Computed values

compound  symmetry  case  lab value  theory  remark  result
trigonal In3GaTe2Se2  #156  -  -  B3LYP  doubtful: the step to a band edge, which was taken from another method's bands, may not hold here  calculated electronic band gap 0.88 eV
rhombohedral GaAlO3  #161  under biaxial strain of -1.6% in the (0001) plane  GaAlO3 (alloy, R-3c): band gap 6.45 eV (film, XPS energy-loss onset)  HSE06@PBE  -  calculated electronic band gap 5.58 eV
trigonal Ge5Si  #156  under biaxial strain of +0.75% in the (11-20) plane  -  rSCAN  -  atomic volume 22.6 Å^3/atom
rhombohedral AuBiAsBr  #160  -  -  r2SCAN  -  calculated lowest direct bandgap 1.087 eV
Ni4BC  I422  -  -  PET-OMat-S (machine-learned potential)  -  atomic volume 8.7 Å^3/atom
tetragonal Sr2TiZrO6  #87  -  -  PBE  doubtful  hole conductivity effective mass (directional harmonic mean) 2.060 m0
tetragonal MnCoAs  #129  -  -  LDA  -  atomic volume 12.0 Å^3/atom
tetragonal AgGaHf2O6  #123  -  -  PBEsol  -  mean density of states in a window of roughly ±0.2 eV centred on E_F 0.440 states/eV per atom